{"compound": "BaSr2PbO5", "space_group": "Immm, no. 71", "method": "DFT-r2SCAN", "calculated least direct gap [eV]": 2.29, "calculated band gap with spin-orbit coupling [eV]": 2.20}
{"compound": "Cs4Hf3Se14", "space_group": "C2/c, no. 15", "method": "r2SCAN+rVV10", "energy above hull [meV/atom]": 0.0, "cohesive energy [eV/atom]": 4.11, "density [g/cm³]": 5.42, "formation energy with spin-orbit coupling [eV/atom]": -1.200}
{"compound": "Mg2Sc3TiS8", "space_group": "R-3m, no. 166", "method": "DFT-r2SCAN", "energy above hull [meV/atom]": 23, "cohesive energy [eV/atom]": 5.07, "density [g/cm³]": 2.73}
{"compound": "MgTe", "space_group": "P6_3/m, no. 176", "method": "r2SCAN+rVV10", "electron mass (in the ab plane) [m_e]": 0.31, "electron mass (along c) [m_e]": 0.23}
{"compound": "ZnGaAl4", "space_group": "Cmcm, no. 63", "method": "DFT-r2SCAN", "volume [Å³/atom]": 16.9}
{"compound": "Ti8Sn2Bi", "space_group": "C2/m, no. 12", "method": "DFT-r2SCAN", "elastic constant (C44) [GPa]": 43.0, "elastic constant (C55) [GPa]": 39.3, "elastic constant (C66) [GPa]": 67.2, "elastic constant (C15) [GPa]": -3.5, "elastic constant (C25) [GPa]": 28.0, "elastic constant (C35) [GPa]": -14.5}
{"compound": "Y2MgRu", "space_group": "Pnma", "method": "DFT-r2SCAN", "states at the Fermi level per eV per atom of its element (Y 4d)": 0.58, "states at the Fermi level per eV per atom of its element (Ru 4d)": 0.40}
{"compound": "Y3Zn11", "space_group": "Immm", "method": "DFT-r2SCAN", "colour CIELAB (L*)": 80, "colour CIELAB (a*)": 3, "colour CIELAB (b*)": -1, "colour CIELAB (C*)": 3}
{"compound": "Ca2Pt4Zn3Al", "space_group": "P-4m2, no. 115", "method": "DFT-r2SCAN", "field gradient Vzz (Ca) [×10²¹ V/m²]": 0.65, "field gradient's asymmetry (Ca)": 0.69, "quadrupole coupling size (Ca) [MHz]": 0.638, "highest NQR line (Ca) [MHz]": 0.130, "field gradient Vzz (Al) [×10²¹ V/m²]": -0.05, "field gradient's asymmetry (Al)": 0.00}
{"compound": "TaCrNi", "space_group": "Amm2", "method": "DFT-r2SCAN", "sizes of spin moments (with spin-orbit coupling, Ta) [μB]": 0.24, "sizes of spin moments (with spin-orbit coupling, Cr) [μB]": 1.68, "net spin moment (with spin-orbit coupling) [μB per formula unit]": 0.60}
{"compound": "Mn8Co2C", "space_group": "Pmmm, no. 47", "method": "DFT-r2SCAN", "resistivity times mean free path along worst axis [×10⁻¹⁶ Ω m²]": 76.1}
{"compound": "Pd6GaTe", "space_group": "P4/mmm, no. 123", "method": "DFT-r2SCAN", "mean Bader charge (Pd) [e]": -0.17, "mean Bader charge (Ga) [e]": 0.68, "mean Bader charge (Te) [e]": 0.36}
{"compound": "Ta3W", "space_group": "Cmcm, no. 63", "method": "DFT-r2SCAN", "elastic constant (C44) [GPa]": 70.0, "elastic constant (C55) [GPa]": 81.8, "elastic constant (C66) [GPa]": 68.2}
{"compound": "Sr2GaSbTe5", "space_group": "Cmc2_1, no. 36", "method": "r2SCAN+rVV10", "calculated band gap [eV]": 0.60}
{"compound": "Ca3Sb2", "space_group": "Pnma, no. 62", "method": "r2SCAN+rVV10", "volume [Å³/atom]": 31.8}
{"compound": "Ba2PtSe", "space_group": "P4/mmm, no. 123", "method": "r2SCAN+rVV10", "electron mass (in the ab plane) [m_e]": 0.23, "electron mass (along c) [m_e]": 5.5}
{"compound": "Sc2IrZn", "space_group": "P4/mmm, no. 123", "method": "DFT-r2SCAN", "colour CIELAB (L*)": 74, "colour CIELAB (a*)": 1, "colour CIELAB (b*)": 0.00, "colour CIELAB (C*)": 1}
{"compound": "V6CP2", "space_group": "C2/m", "method": "DFT-r2SCAN", "states at the Fermi level per eV per atom of its element (V 3d)": 0.72, "states at the Fermi level per eV per atom of its element (C 2p)": 0.053, "states at the Fermi level per eV per atom of its element (P 3p)": 0.054}
{"compound": "Ba2GeTe2F2", "space_group": "P-4m2, no. 115", "method": "r2SCAN+rVV10", "electrons per atom (filled shells, Ba 5p)": 6.0, "band centre from the valence band top (filled shells, Ba 5p) [eV]": -13.19, "electrons per atom (filled shells, Ge 4s)": 1.9, "band centre from the valence band top (filled shells, Ge 4s) [eV]": -7.11, "electrons per atom (filled shells, Ge 4p)": 2.0, "band centre from the valence band top (filled shells, Ge 4p) [eV]": -3.39}
{"compound": "Ag2In2GeO6", "space_group": "C2/m, no. 12", "method": "DFT-r2SCAN", "shear modulus [GPa]": 30.8, "Young's modulus [GPa]": 83.0, "Poisson ratio": 0.35, "density [g/cm³]": 6.37, "hydrostatic bulk modulus [GPa]": 74.0, "universal anisotropy index": 16}
{"compound": "Y3Ag5", "space_group": "P-62m", "method": "DFT-r2SCAN", "states at the Fermi level [per eV per atom]": 0.58}
{"compound": "NaHF2", "space_group": "Pnnm", "method": "DFT-r2SCAN", "formation energy [eV/atom]": -2.39, "experimental value": "NaHF2 (R-3m): formation enthalpy = -920.5 kJ/mol (298.15 K, evaluated thermochemical table)"}
{"compound": "Ag12In3Sn", "space_group": "P4/mmm, no. 123", "system": "Sn-119 Moessbauer spectrometry", "method": "DFT-r2SCAN", "isomer shift against CaSnO3 or SnO2 (Sn) [mm/s]": 2.11, "quadrupole splitting (Sn) [mm/s]": -0.10}
{"compound": "C6H5N3O3", "space_group": "P21/c", "method": "r2SCAN+rVV10 shifted to the HSE06 gap", "refractive index at 589 nm (at 49° from c)": 1.54, "refractive index at 589 nm (at 34° from a)": 1.76, "refractive index at 589 nm (along b)": 2.00}